Simulation summary

| Compound | Space group | System | Theory | Remark | Result | experimental value |
|---|---|---|---|---|---|---|
| SnZn4SiO8 | I-4, tetragonal | -0.5% biaxial strain in the (110) plane | HSE06@PBE | doubtful: the step to a band edge, which was taken from another method's bands, may not hold here | calculated band gap E_g 3.64 eV | - |
| GeF2 | P4_2/mnm, tetragonal | - | LDA | doubtful: it includes the strain energy of another functional's geometry | formation enthalpy -2.08 eV/atom | GeF2 (P212121): formation enthalpy = -157.35 kcal/mol (298 K) |
| Sn3C | R3m, rhombohedral | - | optB86b-vdW | doubtful: it includes the strain energy of another functional's geometry | formation enthalpy 0.49 eV/atom | - |
| ReSnS4 | - | 2D slab | LDA (VWN) | doubtful | D(E) averaged from about 0.2 eV below to about 0.2 eV above E_F 0.179 states/eV per atom | - |
| Ta5NbSb2 | P-4m2 | +2% biaxial strain in the (001) plane | LAK | - | volume per atom 19.6 Å³/atom | - |
| Al2InSc3N6 | C2, monoclinic | - | r2SCAN+rVV10 | - | calculated smallest direct gap 2.156 eV | - |
| hexagonal BN | - | -2% uniaxial strain along [11-20] | rev-vdW-DF2 | - | volume per atom 8.8 Å³/atom | unstrained BN (P63/mmc): volume = 9.04 Å³/atom (diffraction) |
| Cd2MgSe3 | P2_1, monoclinic | - | vdW-DF | - | direction-averaged hole mass m_h (harmonic mean) 0.372 m_0 | - |
| InKP2S7 | C2, monoclinic | - | r²SCAN | - | cell parameter a 8.798 angstrom; lattice parameter b 10.07 angstrom; unit-cell parameter c 6.461 angstrom; D_calc 2.593 g/cm3; mean nearest-neighbor separation 2.202 angstrom; cell angle beta (conventional cell) 99.85 ° | a = 8.751, b = 9.969 Å (X-ray diffraction, on the paper's own axes); InKP2S7 (phase not stated): density = 2.686 g/cm³ (single crystal, calculated from X-ray cell) |
| MoSnO5 | Amm2, orthorhombic | - | PBEsol | - | longest Sn–neighbour distance in the first coordination sphere 2.192 angstrom | - |
| Ga2In2P2SbAs | Cm, monoclinic | - | PET-MAD-S 1.6 (machine-learned potential) | - | volume per atom 25.6 Å³/atom | - |
| BaTiO3 | Amm2 | -2.4% biaxial strain in the (001) plane, other dimensions held | PBEsol | - | mean nearest-neighbor separation 2.065 angstrom; d_min(Ti–first shell) 1.881 angstrom; longest Ti–neighbour distance in the first coordination sphere 2.102 angstrom | - |
| Co8MoNb2Ta | P3m1, trigonal | - | PBE | - | volume per atom 12.6 Å³/atom | - |
| Mg5Zn2O7 | C2/m | - | PBEsol | - | CBM effective mass 0.31 m_0 | - |
| NbVCP | P-6m2, hexagonal | -1.6% biaxial strain in the (10-10) plane | PBE | - | volume per atom 12.2 Å³/atom | - |
| NaBaInP2 | P-4m2 | - | PET-OMAD-S (machine-learned potential) | - | lowest zone-centre optic mode frequency (negative when imaginary) -58.00 cm^-1 | - |